First-principles data

At the vdW-DF3-opt2 level, TiAu₃ in P4/mmm, No. 123 shows an atomic volume of 17.1 Å³ per atom. At the SCAN+rVV10 level, Sc2IrCu in Fm-3m shows an atomic volume of 16.4 Å³ per atom. According to rMS-RPBEl, SnSi₃CGe₃ in P3m1, No. 156 has an atomic volume of 20.1 Å³ per atom. According to r2SCAN, SrZrN2 in R-3m has an atomic volume of 14.6 Å³ per atom. At the PET-MAD-S 1.6 (machine-learned potential) level, calcite-type gallium orthoborate in R-3c, No. 167 (+1.6% strain applied along the [0001] axis) shows an atomic volume of 8.7 Å³ per atom. Measurements on unstrained GaBO3 (R-3c) find a volume of 8.53 Å³/atom (100 K, diffraction). At the r2SCAN+SOC level, CaZnAuAl in Cmc21 shows an atomic volume of 19.6 Å³ per atom. At the EAM (force field) level, Zr₈Fe₃Ni in P422, No. 89 (remark: doubtful: it relaxed to a cell whose proportions differ from the given one's by over 8%) shows an atomic volume of 18.0 Å³ per atom. At the PBEsol level, CaAuLiGe2 in I-4m2 shows an atomic volume of 18.9 Å³ per atom. According to PBEsol, Cu₃C in P6₃22, No. 182 has an atomic volume of 10.7 Å³ per atom. According to PBEsol, RuCo2Ag in P3m1 (at 9 GPa) has an atomic volume of 12.3 Å³ per atom. According to PBE0, Mg₂Zn₂SeTe₃ in P-4m2, No. 115 has an atomic volume of 29.6 Å³ per atom. At the PBEsol level, B20 RuGe in P213 shows an atomic volume of 14.1 Å³ per atom. At the PET-OMAD-S (machine-learned potential) level, ZnMg₃ in P-6m2, No. 187 shows an atomic volume of 20.1 Å³ per atom. According to r2SCAN, InAl₂As₃ in Imm2, No. 44 (external pressure of 1 GPa) has an atomic volume of 24.2 Å³ per atom. At the PBEsol level, SbTaO₄ in Pnc2, No. 30 shows an atomic volume of 13.3 Å³ per atom. When SbTaO4 (Pnna) is measured, the volume is 13.37 Å³/atom (diffraction). At the PET-MAD-S 1.6 (machine-learned potential) level, ZnTlAlSe₃Te in P1, No. 1 (-0.5% biaxial strain parallel to (001)) shows an atomic volume of 27.6 Å³ per atom. At the OFR2 level, B3 aluminum monophosphide (-1% biaxial strain parallel to (110)) shows an atomic volume of 20.1 Å³ per atom. According to vdW-DF2, Sb₂STe₂ in C2/m, No. 12 has an atomic volume of 34.3 Å³ per atom. According to Stillinger-Weber (force field), HgTe in P42/mnm has an atomic volume of 36.3 Å³ per atom. Experiment gives HgTe (F-43m) a volume of 33.85 Å³/atom (diffraction). According to r2SCAN, YRh₃Al₂ in P6/mmm, No. 191 has an atomic volume of 16.7 Å³ per atom. According to PBEsol, CdP₄ (cadmium tetraphosphide) in P2₁/c, No. 14 has an atomic volume of 20.1 Å³ per atom. As measured, CdP4 (P21/c) has a volume of 20.67 Å³/atom (diffraction). According to HSE06, MgZnSn₂As₄ in I-4, No. 82 (+1% biaxial strain parallel to (100)) has an atomic volume of 26.7 Å³ per atom. At the rMS-RPBEl level, BaScAgS₂Se in Cmcm, No. 63 shows an atomic volume of 24.6 Å³ per atom. At the r2SCAN+D3(BJ)-ATM level, WNb₂Si₂ in P4/mbm, No. 127 shows an atomic volume of 15.1 Å³ per atom.